formula & symmetry & system & experiment & method & remark & calculated minimum direct energy gap [eV] \\
\hline
β-Ga2Se3 & Cc & on the r2SCAN structure & band gap 1.98 eV (β, 300 K, electrical) & LC-ωPBE & - & 6.71 \\
BaTm2CuO5 & Pnma & - & - & B3LYP & 4f levels left out & 3.67 \\
monoclinic nickel diphosphide & - & at the r²SCAN equilibrium geometry & band gap 0.5 eV (monoclinic, polycrystal, thermal gap, extrapolated to 0 K, resistivity versus temperature) & HSE06 with spin-orbit coupling & - & 1.49 \\
orthorhombic Ba$_{3}$GeS$_{5}$ & Pnma & - & band gap 3.0 eV (orthorhombic, single crystal) & B3LYP & - & 3.56 \\
scheelite-type barium molybdate & I4$_{1}$/a & at the r²SCAN equilibrium geometry & optical gap 4.5 eV (scheelite, powder, ball-milled 5 h at 500 rpm, crystallite size 24 nm, UV-Vis absorption) & B3LYP & - & 5.91 \\
pyrite-type ruthenium disulfide & Pa-3 & at the r²SCAN equilibrium geometry & smallest direct gap 1.85 eV & HLE17 & - & 1.45 \\
hexagonal lanthanum bromide & - & - & optical gap 5.4 eV (10 K, synchrotron luminescence excitation spectra) & BEEF-vdW & - & 2.62 \\
monoclinic phosphorus pentaselenide & P2$_{1}$/c & - & - & HSE & - & 2.47 \\
rhombohedral Na$_{2}$SrGeS$_{4}$ & R3c & - & band gap 3.8 eV (powder, optical absorption edge) & r²SCAN & - & 3.12 \\
FeSi-type osmium monosilicide & P2$_{1}$3 & - & band gap 0.34 eV (direct) & HSE06, corrected for spin-orbit coupling & - & 0.83 \\
defect chalcopyrite HgIn$_{2}$Te$_{4}$ & - & - & band gap 0.86 eV (defect chalcopyrite, 298 K, structure assignment uncertain) & HSEsol & - & 1.28 \\
spinel cadmium ferrite & - & - & CdFe2O4 (alloy, Fd-3m): smallest direct gap 2.1 eV (film, 130 nm, optical absorption) & PBE0 & - & 4.21 \\
rock salt sodium chloride & Fm-3m & - & band gap 8.8 eV (single crystal, approximate, from Wannier-Mott exciton series limit) & HSE & - & 6.44 \\
perovskite BaZrS3 & Pnma & - & band gap 1.78 eV (powder, diffuse reflectance) & GGA-PBEsol & - & 0.92 \\
Rb(H2SeO3)(HSeO3) & P212121 & on the r2SCAN structure & optical gap 4.84 eV (single crystal, 293 K, optical absorption edge) & an optimally tuned hybrid with spin-orbit coupling & - & 7.24 \\
orthorhombic chromium(II) orthosilicate & Fddd & - & - & GGA-PBEsol & it relaxed far from the starting structure & 1.79 \\
cubic barium zirconate & Pm-3m & at the r²SCAN equilibrium geometry & smallest direct gap 5.3 eV (cubic perovskite, Gamma-Gamma) & LC-ωPBE & - & 10.39 \\
orthorhombic potassium triniobate & Cmcm & at the r²SCAN equilibrium geometry & - & G0W0 from r²SCAN, plus r²SCAN's shift by spin-orbit coupling & - & 4.80 \\
monoclinic ZrO2 & P21/c & - & smallest direct gap 5.3 eV (monoclinic, electron energy loss spectroscopy) & HSE06+D3 & - & 5.38 \\
tetragonal CsPb$_{2}$Br$_{5}$ & I4/mcm & - & - & SCAN & - & 3.48 \\
monoclinic lithium zinc tin selenide Li$_{2}$ZnSnSe$_{4}$ & Pc & - & band gap 2.0 eV (powder, diffuse reflectance) & HSE & - & 2.61 \\
ZnB12O24H10 & P2_1/c & r2SCAN+rVV10 optimized structure & - & CAM-B3LYP & - & 11.05 \\
orthorhombic gadolinium scandate & - & - & - & HSE06+D3 & - & 6.26 \\
Na3Sn2ClF6 & R-3c & - & - & HSE06+D3 & - & 4.37 \\